Benchmark for CsReO2Cl4 (P21/c)

Volume
- calculated, r2SCAN: 26.43 Å³/atom
- expt.: 24.96 Å³/atom (110 K, diffraction)